Computed values

Cd₂SSe (space group #156), P3m1 order with 33% unlike pairs by GGA-PBEsol -> lattice parameter a 4.204 Å, c 20.59 Å, mass per unit volume 5.308 g/cm3, avg. NN distance rNN 2.554 Å
Pd₃AlPb₂Br₂ (space group #44), at 3 GPa by rev-vdW-DF2 -> lattice parameter a 3.920 Å, b-axis length 4.394 Å, c 20.80 Å, mass per unit volume 8.533 g/cm3, avg. NN distance rNN 2.688 Å, shortest bond length from Br to its first coordination sphere 2.675 Å
hafnium titanate (space group #7) by GGA-PBEsol -> lattice parameter a 4.933 Å, b-axis length 4.946 Å, c 5.313 Å, mass per unit volume 7.490 g/cm3, avg. NN distance rNN 1.908 Å, lattice parameter β (conventional cell) 96.69 degrees [measured: HfTiO4 (Pbcn): density 7.21 g/cm³]
HfZrN2 (space group C2/m), -3.6% uniaxial strain along [010] by GGA-PBE -> lattice parameter a 10.33 Å, b-axis length 3.267 Å, c 5.656 Å, mass per unit volume 10.52 g/cm3, avg. NN distance rNN 2.241 Å, shortest bond length from Zr to its first coordination sphere 2.259 Å
In₂Ga₂AlAs₅ (space group #44), Imm2 order with 40% unlike pairs by GGA-PBEsol -> lattice parameter a 4.117 Å, b-axis length 4.121 Å, c 29.28 Å, mass per unit volume 5.151 g/cm3, avg. NN distance rNN 2.500 Å
ScInO₃ (space group #148) by LDA -> lattice parameter a 5.361 Å, c 14.19 Å, mass per unit volume 5.860 g/cm3, avg. NN distance rNN 2.053 Å
ScBiFe₂O₆ (space group #12) by GGA-PBEsol -> lattice parameter a 5.000 Å, b-axis length 5.671 Å, c 7.367 Å, mass per unit volume 7.353 g/cm3, avg. NN distance rNN 1.968 Å, lattice parameter β (conventional cell) 93.59 degrees
CdCl2-type nickelous chloride by rev-vdW-DF2 -> lattice parameter a 3.450 Å, c 17.01 Å, mass per unit volume 3.683 g/cm3, avg. NN distance rNN 2.384 Å [measured: a = 3.481, c = 17.3 Å (CdCl2 type, 298 K), density 3.51 g/cm³ (298 K)]
Pd₅NiTe₆ (space group #164), -1.5% uniaxial strain along [0001] by GGA-PBE -> lattice parameter a 4.203 Å, c 16.74 Å, mass per unit volume 8.793 g/cm3, avg. NN distance rNN 2.762 Å, shortest bond length from Ni to its first coordination sphere 2.679 Å, maximum distance from Ni to its first-shell neighbors 2.726 Å
TiPtSi2 (space group Pmmm), -2.4% uniaxial strain along [010] by GGA-PBEsol -> lattice parameter a 3.504 Å, b-axis length 3.752 Å, c 4.249 Å, mass per unit volume 8.893 g/cm3, avg. NN distance rNN 2.567 Å, shortest bond length from Si to its first coordination sphere 2.567 Å
hexagonal manganese monotelluride, -1% biaxial strain in the (0001) plane by GGA-PBE (remark: doubtful) -> lattice parameter a 4.077 Å, c 6.548 Å, avg. NN distance rNN 2.867 Å, shortest bond length from Te to its first coordination sphere 2.867 Å, maximum distance from Te to its first-shell neighbors 2.867 Å [measured: unstrained MnTe (hexagonal, P63/mmc): a = 4.15, c = 6.71 Å]
Eu₂LaPd₄Zn₄ (space group #71) by PBE+U -> lattice parameter a 4.321 Å, b-axis length 7.363 Å, c 14.45 Å
NbOsO₄ (space group #65), +1% uniaxial strain along [100] by r²SCAN -> lattice parameter a 6.896 Å, b-axis length 6.890 Å, mass per unit volume 8.495 g/cm3, avg. NN distance rNN 2.011 Å, shortest bond length from O to its first coordination sphere 2.011 Å, maximum distance from O to its first-shell neighbors 2.026 Å
MnFeNi₂ (space group #47) by GGA-PBEsol (remark: not the ground state) -> lattice parameter a 2.442 Å, b-axis length 3.550 Å, c 4.901 Å, mass per unit volume 8.916 g/cm3, avg. NN distance rNN 2.442 Å, shortest bond length from Fe to its first coordination sphere 2.442 Å
ScTaC₂ (space group #166), +0.8% biaxial strain in the (0001) plane by GGA-PBEsol -> lattice parameter a 3.195 Å, c 15.70 Å, mass per unit volume 8.972 g/cm3, avg. NN distance rNN 2.240 Å, shortest bond length from Ta to its first coordination sphere 2.218 Å, maximum distance from Ta to its first-shell neighbors 2.218 Å
AlB₂N₃ (space group #8), +1.2% biaxial strain in the (001) plane by rev-vdW-DF2 -> lattice parameter a 4.695 Å, b-axis length 8.036 Å, c 3.193 Å, mass per unit volume 2.760 g/cm3, avg. NN distance rNN 1.533 Å, shortest bond length from Al to its first coordination sphere 1.850 Å
zinc-blende CuCl (space group F-43m) by GGA-PBEsol -> lattice parameter a 5.295 Å, mass per unit volume 4.429 g/cm3, avg. NN distance rNN 2.293 Å, shortest bond length from Cl to its first coordination sphere 2.293 Å, maximum distance from Cl to its first-shell neighbors 2.293 Å [measured: a = 5.41 Å (cF8), density 4.14 g/cm³ (cubic, 298 K)]
Ta3VO10 (space group Pm), -3% biaxial strain in the (001) plane by r²SCAN -> lattice parameter a 3.776 Å, b-axis length 3.676 Å, c 13.05 Å, mass per unit volume 6.911 g/cm3, avg. NN distance rNN 1.846 Å, shortest bond length from O to its first coordination sphere 1.615 Å
B27-titanium monoboride by GGA-PBEsol -> lattice parameter a 6.061 Å, b-axis length 3.034 Å, c 4.528 Å, mass per unit volume 4.680 g/cm3, avg. NN distance rNN 2.070 Å, shortest bond length from Ti to its first coordination sphere 2.335 Å [measured: a = 6.14, c = 4.57 Å (polycrystal, Debye-Scherrer X-ray powder diffraction, on the paper's own axes), density 4.5 g/cm³]
RbAg4In6 (space group P-6m2) by r²SCAN -> lattice parameter a 8.207 Å, c 4.580 Å, mass per unit volume 7.494 g/cm3, avg. NN distance rNN 2.973 Å, shortest bond length from In to its first coordination sphere 2.878 Å, maximum distance from In to its first-shell neighbors 3.660 Å
tetragonal tungsten silicide (space group #139), +2% biaxial strain in the (001) plane by GGA-PBE -> lattice parameter a 3.293 Å, c 7.817 Å, mass per unit volume 9.405 g/cm3, avg. NN distance rNN 2.593 Å, shortest bond length from W to its first coordination sphere 2.618 Å, maximum distance from W to its first-shell neighbors 2.662 Å [measured: unstrained WSi2 (C11b, I4/mmm): a = 3.214, c = 7.833 Å (as cast, x-ray powder diffraction), density 9.9 g/cm³]
GeSi₃C₃Sn (space group #25) by GGA-PBE -> lattice parameter a 3.138 Å, b-axis length 7.379 Å, c 4.774 Å, mass per unit volume 4.681 g/cm3, avg. NN distance rNN 2.028 Å
CdMgS₂ (space group #160), +1.5% biaxial strain in the (0001) plane by GGA-PBE -> lattice parameter a 4.177 Å, c 19.87 Å, mass per unit volume 3.333 g/cm3, avg. NN distance rNN 2.503 Å, shortest bond length from Cd to its first coordination sphere 2.567 Å, maximum distance from Cd to its first-shell neighbors 2.573 Å
Nb₃VO₈ (space group #65), +2.4% uniaxial strain along [001] by r²SCAN -> lattice parameter a 6.656 Å, b-axis length 6.716 Å, c 6.216 Å, mass per unit volume 5.470 g/cm3, avg. NN distance rNN 2.001 Å, shortest bond length from V to its first coordination sphere 1.984 Å